## SnGeSi2O8 [Immm]
r²SCAN+rVV10 results
electron effective mass m*: 0.33 m₀

## HfPbLa2O6 [R-3], -1.5% (0001) biaxial strain
GGA-PBE results
lattice strain perpendicular to the (0001) planes: 1.098 %

## Fe2CoPd2 [I4mm]
GGA-PBEsol results
mean density of states in a window of roughly ±0.2 eV centred on EF: 0.796 states/eV per atom
spin polarization near the Fermi level: -64.54 %
largest on-site spin moment: 2.988 μB

## GeSiC2 [R3m], -1% (11-20) biaxial strain
PBE0@PBE results
computed Eg (direct): 4.265 eV

## wurtzite SiGe [P63mc], +2.4% uniaxial strain along [11-20]
PET-OMAD-S (machine-learned potential) results
lowest q = 0 optical phonon frequency ν_opt (minus sign if imaginary): 68.14 cm⁻¹

## CdSbS2Br [C2/m], ε_[100] = -3%, uniaxial
r²SCAN results
average volume per atom: 24.9 Å^3/atom
measured: unstrained CdSbS2Br (C2/m): volume = 24.56 Å³/atom (293 K, diffraction)

## 4H-ZnS [P63mc]
Stillinger-Weber (force field) results
average volume per atom: 19.7 Å^3/atom
measured: volume = 19.81 Å³/atom (4-layer polytype, diffraction)

## Ti11MgSi8 [P4/m]
optB88-vdW results
remark: doubtful: it includes the strain energy of another functional's geometry
formation enthalpy: -0.63 eV/atom

## Ga2InP3 [P3m1]
GFN1-xTB (tight binding) results
stiffness matrix element C44: 31.11 GPa
νH: 0.289
empirically estimated Vickers hardness: 5.260 GPa
vL (polycrystal): 5.356 km/s
isotropic aggregate VS: 2.916 km/s
elastic Debye temperature θD: 338.3 K

## In2ClI [Amm2], +3.6% (001) biaxial strain, out-of-plane dimension fixed
rVV10 results
mean nearest-neighbor separation: 3.041 Å
shortest In nearest-neighbour distance: 2.829 Å
first-shell In bond distance (max.): 3.829 Å

## GeSi2N4 [Pm], -1.2% biaxial strain in the (100) plane
LDA results
remark: doubtful
orientationally averaged effective hole mass (harmonic average): 1.535 m₀

## In3Al3PAs5 [Cm], -3% uniaxial strain along [001]
GGA-PBEsol results
length of lattice vector a: 18.23 Å
b: 4.142 Å
cell length c: 8.011 Å
ρ: 4.676 g cm⁻³
mean nearest-neighbor separation: 2.474 Å
shortest In nearest-neighbour distance: 2.561 Å

## 2H-WSe2, P = 2 GPa
LDA results
average volume per atom: 19.0 Å^3/atom
measured: WSe2 (P63/mmc) at ambient pressure: volume = 20.15 Å³/atom (diffraction)

## Cd4MnS5 [P3m1]
GGA-PBE results
computed band gap: 0.23 eV

## Ga4Mn [Im-3m], +3.6% (001) biaxial strain, out-of-plane dimension fixed
GGA-PBE results
mean density of states in a window of roughly ±0.4 eV centred on EF: 0.358 states/eV per atom
largest on-site spin moment: 1.518 μB
strain energy: 26.16 meV per atom
mean in-plane stress (negative in compression): 6.130 GPa
measured: Ga4Mn (Im-3m): ordered moment = 0.8 μB (for Mn, at 1.5 K, by neutron powder diffraction, on a polycrystal)

## δ′-NbN
GGA-PBEsol results
remark: doubtful: it includes the strain energy of another functional's geometry
total energy with respect to the NaCl-type structure: -152.5 meV per atom

## CrNiO4 [Cmcm], -0.8% (001) biaxial strain
LDA results
average volume per atom: 10.4 Å^3/atom
measured: unstrained CrNiO4 (Cmcm): volume = 11.51 Å³/atom (diffraction)

## MoSi3C4 [P3m1]
LDA results
remark: doubtful: it includes the strain energy of another functional's geometry
formation enthalpy: 0.05 eV/atom

## rutile TiO2
GGA-PBE results
average volume per atom: 10.7 Å^3/atom
measured: volume = 10.39 Å³/atom (diffraction)

## TiSiO4 [F-43m]
MACE-MPA-0 (machine-learned potential) results
vL (polycrystal): 8.711 km/s
isotropic aggregate VS: 3.796 km/s
elastic Debye temperature θD: 463.5 K

## ZnBeSeTe [P3m1], +1.5% (0001) biaxial strain, out-of-plane dimension fixed
GGA-PBE results
remark: doubtful
mean electronic dielectric constant ε∞: 7.293

## CuLi2Br3 [P-3m1]
PET-MAD-S 1.6 (machine-learned potential) results
formation enthalpy: -1.32 eV/atom

## galena (PbS) [Fm-3m], initialized in the R3m phase
GW (G0W0@PBE) results
computed band gap: 0.62 eV
measured: band gap = 0.41 eV (cubic, 298 K)

## PtCeSi2 [Cmcm], -0.5% (100) biaxial strain
GGA-PBE results
magnetic moment per atom: 0.09 μ_B/atom